## orthorhombic calcium metaplumbate
DFT-HSE06 results
calculated band gap: 1.77 eV

## B-niobium pentoxide, point defect Naᵢ
r²SCAN, against HSE06's band edges results
depth of the donor charge transition level from the CBM: 0.22 eV
energy separation between the deepest defect level and the nearest band edge: 0.22 eV

## Ba8BiRh7F40 [P-1], (111) surface
DFT-r2SCAN results
remark: may be polar
specific surface energy: 0.61 J m-2

## ErPt2Si [Pnma]
DFT-r2SCAN results
atomic volume: 17.1 A^3/atom

## silver indium telluride (AgInTe₂) [P4̄m2]
G0W0 with spin-orbit coupling results
calculated band gap: 0.48 eV
measured: AgInTe2 (I-42d): band gap = 0.95 eV (photoconductivity)

## Cu1 Nb36 O96 Sr5 [P1]
DFT-r2SCAN results
calculated band gap: 0.97 eV

## Al1 In1 O3 [P6₃/mmc]
DFT-r2SCAN results
calculated density: 5.80 g/cm^3
energy relative to competing phases: 32 meV atom⁻¹
energy of cohesion: 5.45 eV per atom

## C1 Gd2 N6 Si4 [P2₁/c]
DFT-HSE06 results
calculated band gap: 4.25 eV

## strontium digallide (SrGa₂) [P6/mmm], (101̄2) facet
DFT-r2SCAN results
workfunction: 3.12 eV

## half-Heusler GdPdBi
DFT-r2SCAN results
calculated density: 10.31 g/cm^3
energy relative to competing phases: -138 meV atom⁻¹
energy of cohesion: 4.49 eV per atom

## double perovskite Sr₂ZnMoO₆ [I4/m]
DFT-HSE06 results
calculated band gap: 3.64 eV
measured: band gap = 2.7 eV (powder, diffuse reflectance)

## Ba3 La1 O12 V3 [Cm]
r²SCAN+rVV10 results
formation enthalpy: -3.19 eV per atom

## Cu1 Ir2 Sc3 [Cmmm]
DFT-r2SCAN results
calculated density: 9.66 g/cm^3
energy relative to competing phases: 14 meV atom⁻¹
energy of cohesion: 5.89 eV per atom
DOS(E_F): 0.51 per eV per atom

## Ba1 Bi1 Pt2 Sn1 [P2₁/m]
DFT-r2SCAN results
calculated band gap: 0.00 eV

## Ag16BiCu8P7S32 [I-4]
r²SCANh results
formation enthalpy: -0.30 eV per atom

## magnesium metavanadate (MgV₂O₆) [C2/m], (201̄) facet
the study of adsorption in HSE06+D4 (starting from r²SCAN's structures) results
adsorption energy E_ads of OH calculated using HSE06 with the D4 dispersion correction: 2.16 eV

## In4 Mg1 Rh1 [I4/mcm]
DFT-r2SCAN results
magnetization M: 0.00 μB/atom

## K1 Mg5 Pt2 [Immm]
r²SCAN+rVV10 results
calculated band gap: 0.00 eV

## As1 Ce1 Pd1 [P6₃/mmc]
DFT-r2SCAN results
formation enthalpy: -1.33 eV per atom

## Lu1 Sc2 [Cmcm]
r²SCAN+rVV10 results
formation enthalpy: 0.01 eV per atom

## Mn2 Rh1 Ti3(011̄1) slab [P3̄m1]
DFT-r2SCAN results
specific surface energy: 2.03 J m-2

## Bi2 O2 Sr5 [P4/mmm]
DFT-r2SCAN results
compression modulus: 46 GPa

## Ge1 Mg31 P32 Ru32 [Cm]
DFT-PBEsol results
calculated density: 6.04 g/cm^3
energy relative to competing phases: 11 meV atom⁻¹
DOS(E_F): 0.42 per eV per atom

## Dy2 Ge3 Pd2(010) slab [Cmcm]
DFT-r2SCAN results
molecular H₂ adsorption energy (DFT, r2SCAN): -0.26 eV

## Cu1 Pd2 Ta1 [Pmmn]
DFT-r2SCAN results
elastic shear modulus: 73 GPa
tensile modulus: 197 GPa

## Ge1 O5 Ra3(301) slab [I4/mcm]
DFT-r2SCAN results
remark: may be polar
specific surface energy: 0.81 J m-2

## Ba1 Gd2 O5 Zn1 [Pnma]
DFT-r2SCAN results
remark: the magnetic order is undecided
maximum local moment m_max: 6.87 μ_B
magnetization: 0.00 T
energy by which FM order is favored over the best competing order: -3 meV per magnetic atom

## Pr2Sn3Bi [Cmmm]
RPBE results
remark: −0.63 eV on another face
difference in adsorption energy (O minus CO) calculated with the RPBE functional: -0.09 eV

## RbCuTe2 [P4/nmm]
r²SCAN+rVV10 results
compression modulus: 31 GPa

## Cr3Ge [Pm-3n]
DFT-PBEsol results
magnetization M: 0.00 μB/atom

## La4Ir2I [R-3m]
r²SCAN+D4 results
elastic shear modulus: 16 GPa
tensile modulus: 41 GPa

## Eu2InGe [Pbcm]
r²SCAN+rVV10 results
maximum local moment m_max: 6.90 μ_B
magnetization: 1.57 T
modulus of the electron spin polarization P(E_F): 62 %
energy by which FM order is favored over the best competing order: 5 meV per magnetic atom